First-principles data

Formula & Symmetry & Method & V/N [Å3/atom] & experimental value \\
\hline
Ga$_{4}$SnS$_{7}$ & Pc & optB88-vdW & 23.6 & volume = 22.91 Å³/atom (293 K, diffraction) \\
KNbO$_{3}$ & Pm$\bar{3}$m & HSEsol & 12.4 & KNbO3 (P4mm): volume = 12.98 Å³/atom (diffraction) \\
C15 ScAl2 & Fd-3m & PET-MAD (a learned potential that was trained on r2SCAN), at its own relaxed structure and not DFT's & 17.8 & - \\
Hg$_{2}$SO$_{4}$ & P2/c & B3LYP & 18.5 & volume = 16.59 Å³/atom (295 K, diffraction) \\
B2 ScAg & Pm-3m & PBE+D3 & 19.4 & volume = 19.86 Å³/atom (diffraction) \\
CdCr$_{2}$Se$_{4}$ spinel & - & HSE06 & 22.6 & volume = 22.07 Å³/atom (diffraction) \\
K$_{2}$Au$_{2}$SnS$_{4}$ & P$\bar{1}$ & PBEsol & 26.7 & volume = 26.85 Å³/atom (diffraction) \\
spinel LiTi2O4 & Fd-3m & r2SCAN0 & 10.6 & volume = 10.55 Å³/atom (diffraction) \\
rhombohedral Zn$_{2}$GeO$_{4}$ & - & PBEsol & 13.3 & volume = 13.41 Å³/atom (diffraction) \\
Ti$_{2}$GeC MAX phase & P6$_{3}$/mmc & r2SCAN0 & 13.0 & - \\
Ba$_{3}$NiSb$_{2}$O$_{9}$ & P6$_{3}$mc & B3LYP & 14.4 & volume = 14.15 Å³/atom (diffraction) \\
Na2Ti3O7 & P21/m & r2SCAN+rVV10 & 11.9 & volume = 12.16 Å³/atom (diffraction) \\
Ag$_{2}$In$_{2}$GeSe$_{6}$ & Cc & HSEsol & 25.9 & volume = 25.76 Å³/atom (diffraction) \\
EuMg$_{2}$Sb$_{2}$ & P$\bar{3}$m1 & RPBE & 30.8 & volume = 29.49 Å³/atom (diffraction) \\
orthorhombic La$_{4}$Ni$_{3}$O$_{10}$ & Cmce & vdW-DF-cx & 11.8 & volume = 12.16 Å³/atom (diffraction) \\
Ta4AlC3 & P63/mmc & r2SCAN, at 300 K with vibrations & 12.9 & volume = 12.64 Å³/atom (293 K, diffraction) \\